Within r2SCAN+rVV10, Pt2Se4TaTe2 in Cm, monoclinic is found to have a calculated E_gap of 0.00 eV.
eriochalcite (Cl2CuH4O2) (at a pressure of 2.5 GPa) was studied in TASK (remark: doubtful), where its electron band mass equals 2.82 m₀.
Within PET-MAD-S 1.6 (machine-learned potential), AlN5Sc4 in I4/m, tetragonal is found to have an average volume per atom of 10.7 Å3/atom.
Ba2CaS3 in P-3m1, trigonal was studied in RPA@r2SCAN, where its ΔH_f equals -2.47 eV per atom.
Na6O7Si2 in P2/c, monoclinic ((001) biaxial strain, ε = -1%) was studied in r²SCAN, where its average volume per atom equals 12.9 Å3/atom.
Ge2N4Si in I-42d, tetragonal (-1% strain applied along the [001] axis) was studied in HSE06, where its photon energy at which the absorption coefficient reaches 10 μm⁻¹ equals 6.018 eV, its reflectance at 589 nm equals 12.83 %, its n(589 nm) equals 2.116, its absorption index k at 589 nm equals 0.000, its n(193 nm) equals 2.644 and its absorption index k at 193 nm equals 0.242.
Within DD-RSH-CAM, C4H6N4O3Se2 in P-1, triclinic (at a pressure of 3 GPa) is found to have a calculated smallest valence-to-conduction band gap at the same k-point of 5.533 eV.
PrRbS2 in R-3m, rhombohedral was studied in PBEsol, where its average volume per atom equals 28.2 Å3/atom. As measured, it has a volume of 29.44 Å³/atom (293 K, diffraction).
BMoV in Cmcm, orthorhombic (lattice fixed to that of TaMoB) was studied in r²SCAN, where its DOS within ~0.2 eV of E_F equals 0.434 states/eV per atom.
Sr2SiPtO6 in I4/m was studied in N12-SX, where its calculated E_gap equals 2.24 eV.
Au2CuIn4 in R-3m, rhombohedral (lattice fixed to that of Au2CuSn4) was studied in r²SCAN, where its average nearest-neighbor distance equals 2.716 Å and its avg. 1NN shell distance (In site) equals 3.060 Å.
HfFe5 in F-43m (+2% biaxial strain in the (001) plane) was studied in PBEsol, where its average volume per atom equals 12.7 Å3/atom.